At the PBE+D3(BJ) level, HfS2Se2Sn [P3m1] shows a theoretical min. direct gap of 1.322 eV.
According to MS2, AlP2Sc [P3m1] has a directionally averaged hole effective mass (harmonic mean) of 1.911 m_e.
According to DFT-PBE, Ga2InO6Sc [R3] (+0.75% biaxial strain parallel to (0001)) has a directionally averaged hole effective mass (harmonic mean) of 2.093 m_e.
At the PET-OMAD-S (machine-learned potential) level, AuLiP2Y [Pmmm] shows a wavenumber of the lowest-lying optical phonon at the Brillouin zone centre (negative if imaginary) of 77.06 1/cm.
At the PBE0 level, Ga4Al2NAs5 [P3m1] shows a theoretical VBM–CBM gap of 0.61 eV.
At the DFT-PBEsol level, ordered Mg0.5Zn0.5O [R-3m] (remark: doubtful: it includes the strain energy of another functional's geometry) shows a relative energy vs. the Pmmn polymorph of 4.21 meV atom⁻¹.
According to DFT-PBEsol, EuGeN2 [P3m1] (+2.4% uniaxial strain parallel to [1-100]) has a theoretical VBM–CBM gap of 0.00 eV.
Measurements on AgZn (Pm-3m) find a volume of 15.72 Å³/atom (diffraction). According to DFT-r2SCAN, beta′-AgZn [Pm-3m] has a volume of 15.5 Å³ per atom.
According to PET-OMat-S (machine-learned potential), Bi2FeO6Sc [R3] (-1% biaxial strain parallel to (0001)) has a volume of 13.3 Å³ per atom.
At the SCAN level, SnSiGe2 [R3m] (remark: doubtful) shows a DOS near E_F (about ±0.2 eV) of 0.038 states/eV per atom.
At the DFT-r2SCAN level, TaVO5 [I4mm] (on the lattice of TaNbO5) shows a theoretical min. direct gap of 0.286 eV.
According to revTPSS, IrCo3 [P-6m2] (+1% biaxial strain in the (0001) plane) has a DOS near E_F (about ±0.2 eV) of 1.109 states/eV per atom, a mean Fermi velocity ⟨v_F⟩ of 2.822 10⁵ m/s, a spin polarisation near the Fermi level of -18.95 % and a maximum site-projected spin moment of 1.731 μ_B.